Calculated properties

At the r2SCAN level, SrIn2As2 (P63/mmc) shows a volume of 28.5 Å³ per atom.
According to r2SCAN, SnPd7Si2 (I4/mmm) has a volume of 15.6 Å³ per atom.
According to r2SCAN+rVV10, BiPbLa2 (I41/amd) has a volume of 34.9 Å³ per atom.
According to r2SCAN+rVV10, Bi4Pb3Pd3 (Cmcm) has a volume of 26.1 Å³ per atom.
According to r2SCAN, WTiHf2C4 (P2/m) has a volume of 11.2 Å³ per atom.
According to HSE06, Al3ScCaO7 (Cc) has a volume of 13.4 Å³ per atom.
According to r2SCAN+rVV10, Pt3Re (R-3m) has a volume of 14.9 Å³ per atom.
At the r2SCAN+rVV10 level, TaCuRb2Te2Se2 (C2/c) shows a volume of 33.5 Å³ per atom.
According to r2SCAN+rVV10, alpha-indium(I) chloride (P213) has a volume of 28.0 Å³ per atom. In the lab, it shows a volume of 29.56 Å³/atom (diffraction).
At the r2SCAN+U+rVV10 level, copper zirconate (P21/c) shows a volume of 10.9 Å³ per atom.
At the r2SCAN+rVV10 level, TaSrN2 (P21/m) shows a volume of 15.2 Å³ per atom.
According to r2SCAN, BiFeCl4 (C2/m) has a volume of 27.8 Å³ per atom.